First-principles data

Formula  Space group  System  Theory  Result  measured
Ti5Si3  P63/mcm, No. 193  -  MS2  stiffness matrix element C33 298 GPa; stiffness matrix element C44 102 GPa; stiffness matrix element C66 94.8 GPa  C33 268 GPa (hexagonal Ti5Si3, 298 K), C44 93 GPa (hexagonal Ti5Si3, 298 K), C66 89.3 GPa (single crystal, rectangular parallelepiped resonance)
zincblende HgSe  -  -  r2SCAN+D3  TO phonon wavenumber at the Brillouin zone centre 121 cm^-1  zone-centre TO phonon 130 cm⁻¹
RbPSe6  Pca21, No. 29  -  optB88-vdW  a 11.977 Å; unit-cell parameter b 6.828 Å; c 11.345 Å  a = 11.776, b = 6.858, c = 11.46 Å (293 K, diffraction, on the paper's own axes)
δ-TiN  -  -  OFR2  TO phonon wavenumber at the Brillouin zone centre 532 cm^-1  -
Ni3Sn-type LaAl3  P63/mmc, No. 194  -  HSEsol  V/N 22 Å³/atom  -
zincblende CdTe  F-43m, No. 216  on the r2SCAN+rVV10 structure  DD-r2SCANH with spin-orbit coupling  calculated minimum direct band gap 1.59 eV  band gap 1.44 eV (cubic, direct)
EuPO4  P21/c  -  r2SCAN0  calculated minimum direct band gap 4.46 eV  -
perovskite KTaO3  -  -  r2SCAN+D3  stiffness matrix element C33 473 GPa; stiffness matrix element C44 108 GPa; stiffness matrix element C66 108 GPa  C44 109 GPa (cubic, single crystal, 298 K)
antifluorite Na2O  -  -  HSE06  a 5.519 Å  a = 5.55 Å (295 K)
1T-VSe2  P-3m1, No. 164  -  optB88-vdW  a 3.374 Å; c 6.213 Å  a = 3.36 Å (CdI2 type)
MgIn2S4  Imma  -  optB86b-vdW  V/N 22 Å³/atom  MgIn2S4 (Fd-3m): volume 21.80 Å³/atom (diffraction)
D023 ZrAl3  -  -  vdW-DF3-opt2  enthalpy of formation -0.5 eV/atom  formation enthalpy -206.4 kJ/mol (D023 tetragonal (tI16), 298 K, solution calorimetry in liquid Al)
Gd2CuO4  I4/mmm, No. 139  -  revPBE  calculated band-gap energy 0.0 eV  band gap 1.41 eV (powder, diffuse reflectance)
Ce15B8N25  R-3c  -  BLYP  a 14.450 Å; c 21.220 Å  a = 14.5, c = 21.155 Å (diffraction)
B2 TiNi  -  -  OFR2  local spin moment on Ti 0.00 Bohr magnetons; local spin moment on Ni 0.00 Bohr magnetons  -
chalcostibite CuSbS2  -  on the r2SCAN+rVV10 structure  B3LYP  calculated band-gap energy 2.0 eV  band gap 1.5 eV (approximate)